formula  space group  case  theory  remark  result  expt.
monoclinic platinum iridium silicide Pt₃IrSi₄  #8  -1.5% strain along [001], no Poisson relaxation  r2SCAN  -  density of states within about 0.4 eV of the Fermi energy 0.207 states/eV per atom; E_strain 3.675 meV atom⁻¹; longitudinal stress in uniaxial tension (+) or compression (−) -5.388 GPa  -
trigonal AlGaNAs  #156  -1.2% strain applied along the [112̄0] axis  PBEsol  -  density of states within about 0.2 eV of the Fermi energy 0.105 states/eV per atom; E_strain 0.888 meV atom⁻¹; longitudinal stress in uniaxial tension (+) or compression (−) -1.571 GPa  -
TiGe3O8  C2/m  -  LAK  -  computed electronic band gap 2.32 eV  -
Ge2S3Se  P3m1  -  PBE+D3(BJ)  -  mass density 4.420 g/cm³; average nearest-neighbor distance ⟨dNN⟩ 2.446 Å; cell parameter a 3.455 Å; unit-cell edge length c 11.64 Å; Ge-site bond length averaged over the 6 nearest neighbours 2.455 Å  -
monoclinic ordered MoS₀.₅Se₀.₂₅Te₁.₂₅  #6  -  LDA  -  orientationally averaged effective hole mass (harmonic average) 1.413 m0  -
tetragonal intermetallic TiTaCo₂  #123  -  WC  -  density of states within about 0.2 eV of the Fermi energy 0.858 states/eV per atom; Fermi-surface average of vF 2.732 10⁵ m/s  -
rhombohedral intermetallic Zr₃Mn₃Bi₂  #155  FM  AM05  doubtful: it includes the strain energy of another functional's geometry  formation energy from the elements 0.13 eV per atom  -
monoclinic SnHfTe₃S  #6  +4.5% shear deformation between [010] and [100]  PBE+D3(BJ)  doubtful  density of states within about 0.2 eV of the Fermi energy 0.266 states/eV per atom  -
monoclinic PtHfS₂Se₂  #6  +4.5% shear deformation between [010] and [100]  PBE  -  orientationally averaged effective hole mass (harmonic average) 0.582 m0  -
CuNi2P2O8  P21/c  -  PBE+U  -  magnetic moment per atom 0.23 μ_B/atom  -
Ta4InTe4Se4  F-43m  -  PBEsol  doubtful: the average over energy may be far from the value at the Fermi level itself, and can even change the other way  density of states within about 0.4 eV of the Fermi energy 0.595 states/eV per atom  -
Ga6ScInN8  R-3m  -  SevenNet-0+D3(BJ) (machine-learned potential)  -  V/N 10.1 Å³/atom  -
A15 PtNb₃  #223  under an applied pressure of 4 GPa  PBEsol  -  V/N 16.6 Å³/atom  PtNb3 (Pm-3n) at ambient pressure: volume = 16.96 Å³/atom (diffraction)
Zn5SeTe4  Imm2  +0.75% biaxial strain in the (001) plane  r2SCAN  -  E_strain 0.636 meV atom⁻¹; average in-plane stress (tensile positive) 0.527 GPa  -
monoclinic Zn₆STe₅  #8  -  PET-MAD-S 1.6+D3(BJ) (machine-learned potential)  -  formation energy from the elements -0.61 eV per atom  -
trigonal NbSi₃C₄  #156  -  r2SCAN  -  density of states within about 0.2 eV of the Fermi energy 0.297 states/eV per atom  -